{"formula": "bismuth telluroiodide", "sg": "#156", "measured": "formation enthalpy -82.58 kJ/mol (298 K, EMF data of Aliev and Babanly 2008)", "xc": "HSE06+D3", "enthalpy of formation [eV/atom]": -0.37}
{"formula": "terbium tetraboride", "sg": "#127", "measured": "bulk modulus 176.1 GPa (powder, 295 K, diamond-cell XRD to 10 GPa)", "xc": "rev-vdW-DF2", "bulk modulus B [GPa]": 184}
{"formula": "molybdenum antimonide", "sg": "#229", "xc": "PBE+D3", "enthalpy of formation [eV/atom]": -0.06}
{"formula": "Na2SrGeS4", "sg": "#161", "measured": "a = 23.543, c = 6.946 Å (296 K, diffraction)", "xc": "BEEF-vdW", "cell parameter a [Å]": 23.893, "unit-cell parameter c [Å]": 7.030}
{"formula": "orthorhombic iron disilicide", "measured": "a = 9.863, b = 7.791, c = 7.833 Å (diffraction, on the paper's own axes)", "xc": "r²SCAN+rVV10", "cell parameter a [Å]": 9.795, "lattice constant b [Å]": 7.694, "unit-cell parameter c [Å]": 7.743}
{"formula": "red lead (Pb3O4)", "measured": "volume 18.20 Å³/atom (293 K, diffraction)", "xc": "DFT (PBE)", "cell volume per atom [Å³/atom]": 19.8}
{"formula": "post-perovskite CaPtO3", "xc": "r²SCAN+rVV10, corrected for spin-orbit coupling", "enthalpy of formation [eV/atom]": -1.87}
{"formula": "NbS2Cl2", "sg": "#12", "measured": "band gap 1.89 eV (single crystal, 298 K, indirect, optical absorption)", "xc": "HSE06+D3", "calculated energy gap [eV]": 2.40}
{"formula": "K2Au2SnS4", "sg": "#2", "xc": "rev-vdW-DF2", "cell parameter a [Å]": 7.244, "lattice constant b [Å]": 8.188, "unit-cell parameter c [Å]": 9.179, "α [degrees]": 72.10, "unit-cell angle β [degrees]": 82.93, "unit cell angle ∠(a, b) [degrees]": 69.22}
{"formula": "trigonal strontium digermanide", "measured": "volume 25.11 Å³/atom (diffraction)", "xc": "r2SCAN meta-GGA", "cell volume per atom [Å³/atom]": 25.4}
{"formula": "mullite-type BiMn2O5", "xc": "DFT (PBE)", "electronic contribution to the dielectric constant": 9.83}
{"formula": "BaY2ZnO5", "sg": "#62", "measured": "static permittivity 15.4 (ceramic, at 10 GHz)", "xc": "BLYP", "static dielectric constant": 25.8}
{"formula": "clausthalite (lead selenide)", "measured": "zone-centre TO phonon 44 cm⁻¹ (300 K)", "xc": "PBE+D3", "zone-centre transverse optical phonon frequency [cm^-1]": 53.1}
{"formula": "indium(III) telluride", "sg": "#44", "xc": "revPBE", "cell parameter a [Å]": 4.524, "lattice constant b [Å]": 13.696, "unit-cell parameter c [Å]": 6.602}
{"formula": "BIBO (bismuth triborate)", "measured": "refractive index 1.8111 (at 589 nm, middle principal value)", "xc": "HSE06 hybrid DFT", "remark": "of the electrons alone, at long wavelengths", "refractive index n": 1.76, "birefringence": 0.156}
{"formula": "B32 LiIn", "xc": "r²SCAN+rVV10", "speed of sound for longitudinal waves [km s⁻¹]": 3.66, "S-wave velocity VS [km s⁻¹]": 2.01, "TD [K]": 235}
{"formula": "Ba4B11O20F", "sg": "#36", "case": "on the r2SCAN structure", "xc": "r²SCANh", "calculated energy gap [eV]": 6.44}
{"formula": "rock salt strontium sulfide", "measured": "formation enthalpy -472.4 kJ/mol (298 K)", "xc": "RPBE", "enthalpy of formation [eV/atom]": -2.09}
{"formula": "PtSe2", "sg": "P-3m1", "case": "on the r2SCAN structure", "xc": "G0W0 from r²SCAN", "calculated smallest direct gap [eV]": 1.28}
{"formula": "scheelite strontium tungstate", "sg": "#88", "xc": "PBE+U", "cell volume per atom [Å³/atom]": 15.2}
{"formula": "orthorhombic lithium copper vanadate", "xc": "HSE06+D3", "electronic contribution to the dielectric constant": 4.23}
{"formula": "cubic trivanadium silicide", "xc": "rev-vdW-DF2", "total magnetic moment per atom [μ_B/atom]": 0.00}
{"formula": "tetragonal thallium indium ditelluride", "measured": "volume 32.28 Å³/atom (diffraction)", "xc": "HSE06 hybrid DFT", "cell volume per atom [Å³/atom]": 34.0}
{"formula": "CsNO3", "sg": "P31", "measured": "formation enthalpy -118.11 kcal/mol (298 K)", "xc": "BLYP", "enthalpy of formation [eV/atom]": -0.93}
{"formula": "Ruddlesden-Popper Sr2TiO4", "sg": "I4/mmm", "measured": "electronic permittivity 4.5 (powder, infrared reflectivity fit)", "xc": "HSE06+D3", "electronic contribution to the dielectric constant": 4.23}
{"formula": "Rb3Sb2Br9", "sg": "#164", "measured": "optical gap 2.48 eV", "xc": "PBE+D3", "calculated smallest direct gap [eV]": 1.79}
{"formula": "yellow indium(I) chloride", "case": "on the r2SCAN+rVV10 structure", "xc": "G0W0 from r²SCAN", "calculated smallest direct gap [eV]": 3.26}
{"formula": "corundum-type Mg4Ta2O9", "sg": "P-3c1", "xc": "RPBE", "remark": "of the electrons alone, at long wavelengths", "refractive index n": 1.94, "birefringence": 0.0164}
{"formula": "Sr2YbNbO6", "sg": "#14", "measured": "volume 13.83 Å³/atom (295 K, diffraction)", "xc": "r2SCAN meta-GGA", "cell volume per atom [Å³/atom]": 13.8}
{"formula": "K2NiF4-type distrontium ruthenate", "xc": "rev-vdW-DF2", "enthalpy of formation [eV/atom]": -2.30}
{"formula": "eulytine (bismuth orthosilicate)", "measured": "volume 14.28 Å³/atom (diffraction)", "xc": "vdW-DF-cx", "cell volume per atom [Å³/atom]": 14.3}
{"formula": "bixbyite-type thulium(III) sulfide", "measured": "volume 24.35 Å³/atom (diffraction)", "xc": "DFT (PBE)", "cell volume per atom [Å³/atom]": 24.7}